When a (100)-oriented CaZn2AlSi surface [I-4m2] (10.0 Å thick film) is calculated with r2SCAN+rVV10, the N(E) within ~0.2 eV of E_F is 0.343 states/eV per atom.

In the lab, bulk PbS0.5Se0.5 (alloy, Fm-3m) shows a band gap of 0.33 eV (300 K). We ran HSEsol on the (001) surface of Pb2SSe [I41/amd] (9.0 Å film) and found that its calculated E_g (direct) is 1.113 eV.

We ran SCAN+rVV10 on CaPb3 [Pm-3m] (remark: doubtful) and found that its N(E) within ~0.4 eV of E_F is 0.481 states/eV per atom.

When ZrCuSn [P63mc] is calculated with HISS, the N(E) within ~0.2 eV of E_F is 0.310 states/eV per atom.

When a (110)-oriented lead dioxide surface [I4/m] (15.9 Å thick film) is calculated with HSE06, the electron affinity is 7.16 eV.

When Sc4RhPd2Au [R-3m] is calculated with HSE06 (remark: doubtful: it includes the strain energy of another functional's geometry), the heat of formation is -1.04 eV/atom.

When a (110)-oriented NbCo3Al2 surface [P4/mmm] (7.8 Å thick film) is calculated with r²SCAN, the calculated band gap is 0.00 eV.

We ran MACE-MPA-0+D3(BJ) (machine-learned potential) on a (110)-oriented Ag2CdGeSe2Te2 surface [Fmm2] (15.3 Å thick film) and found that its γ_surf is 0.51 J m⁻².

When In3AlGa2Sb6 [P31m] is calculated with MACE-MPA-0 (machine-learned potential), the VRH shear modulus G is 21.40 GPa, the aggregate Young's modulus Y (VRH) is 55.32 GPa, the highest zone-center phonon frequency of the computed cell is 281.3 1/cm, the energy relative to the composition-weighted average of InGaSb2 and InAlSb2 in their P3m1 forms is -2.083 meV atom⁻¹, the Poisson's ratio (Hill) is 0.293 and the empirical-model Hv is 3.231 GPa.

We ran PET-OMat-S (machine-learned potential) on PdAu3In3Sn3 [P3m1] and found that its VRH shear modulus G is 17.12 GPa, its aggregate Young's modulus Y (VRH) is 47.19 GPa, its elastic stiffness coefficient c11 is 78.88 GPa, its elastic stiffness coefficient c12 is 55.67 GPa, its elastic stiffness coefficient c13 is 50.60 GPa and its elastic stiffness coefficient c33 is 112.3 GPa.

We ran HISS on AgGa2S3I [P1] and found that its calculated max. energy gap near E_F is 2.582 eV and its calculated HOMO-LUMO gap is 2.582 eV.

We ran r²SCAN on a (0001)-oriented Pt2Au surface [P-3m1] (13.9 Å thick film) and found that its calculated band gap is 0.00 eV.

We ran r2SCAN+rVV10 on a 2D form of VPtS4 [C2/m] (1-layer-thick film) and found that its calculated band gap is 0.00 eV.

When a (101)-oriented Co3Si surface [I4/mcm] (6.0 Å thick film) is calculated with PBEsol, the mean NN distance is 2.381 Å, the film thickness t from the outermost nuclear positions is 3.966 Å and the shortest interatomic distance is 2.379 Å.

When a (11-20)-oriented Ta2W2Mo surface [R-3m] (9.0 Å thick film) is calculated with LDA, the N(E) within ~0.2 eV of E_F is 0.760 states/eV per atom.

We ran PBEsol+D3(BJ) on a (110)-oriented ordered Ba0.25Sr0.75S surface [P4/mmm] (12.2 Å thick film) (remark: doubtful: it includes the strain energy of another functional's geometry) and found that its γ_surf is 0.67 J m⁻².